First-principles data

MgZn₂CdO₄ (magnesium zinc cadmium oxide) in Pm, monoclinic
functional: PBEsol
mean atomic volume: 12.9 Å³ per atom

Ta3NbW2C6 in P-62m
functional: LDA
mean atomic volume: 10.8 Å³ per atom

Cu₃S₃SeV in R3m, rhombohedral
functional: PET-OMat-S (machine-learned potential)
mean atomic volume: 20.4 Å³ per atom

YAlO₃ (yttrium aluminum oxide) in R3̄c, rhombohedral
functional: PBEsol
mean atomic volume: 10.0 Å³ per atom
measured: YAlO3 (P63/mmc): volume = 12.34 Å³/atom (diffraction)

spinel Al₂CdS₄
functional: PET-MAD-S 1.6 (machine-learned potential)
mean atomic volume: 19.5 Å³ per atom
measured: Al2CdS4 (I-4): volume = 22.82 Å³/atom (diffraction)

Al₂AsGa₂P₃ in Amm2, orthorhombic
functional: GFN1-xTB (tight binding)
mean atomic volume: 22.0 Å³ per atom

intermetallic MnCu in R3̄m, rhombohedral
functional: PBE
remark: not the ground state
mean atomic volume: 12.3 Å³ per atom

intermetallic PtNi₃Al₄ in P4/mmm, tetragonal
functional: SevenNet-l3i5 (machine-learned potential)
mean atomic volume: 12.7 Å³ per atom